Lu (P63/mmc): calculated and measured properties

Young's modulus
- calculated, r²SCAN: 74.9 GPa
- calculated, GGA-PBE: 78.5 GPa
- calculated, HSE: 89.4 GPa
- calculated, r2SCAN+D3: 89.5 GPa
- calculated, PBE0: 95 GPa
- calculated, PET-OMAD-S (machine-learned potential): 68.44 GPa
- calculated, r2SCANh: 94.8 GPa
- calculated, optB88-vdW: 82.5 GPa
- calculated, BLYP: 73.2 GPa
- calculated, DFT-LDA: 92.5 GPa
- calculated, rVV10: 81.9 GPa
- calculated, GGA-PBEsol: 86.4 GPa
- calculated, r2SCAN+rVV10: 89 GPa
- calculated, optB86b-vdW: 84.4 GPa
- lab: 68.6 GPa (CRC handbook value)
- lab: 68.4 GPa (hcp, 300 K)
- lab: 68.5 GPa (hcp)
- lab: 68 GPa (polycrystal, 298 K)

Poisson's ratio
- calculated, rVV10: 0.23
- calculated, AM05: 0.212
- calculated, vdW-DF3-opt2: 0.221
- calculated, r²SCAN: 0.233
- calculated, optB86b-vdW: 0.22
- calculated, DFT-LDA: 0.222
- calculated, PET-MAD-S 1.6 (machine-learned potential): 0.294
- calculated, PBE0: 0.178
- calculated, GGA-PBE: 0.221
- calculated, HSE: 0.188
- calculated, r2SCANh: 0.183
- calculated, r2SCAN+rVV10: 0.199
- calculated, vdW-DF-cx: 0.215
- calculated, GGA-PBEsol: 0.215
- lab: 0.261 (298 K)
- lab: 0.265
- lab: 0.27
- lab: 0.26 (polycrystal, 298 K)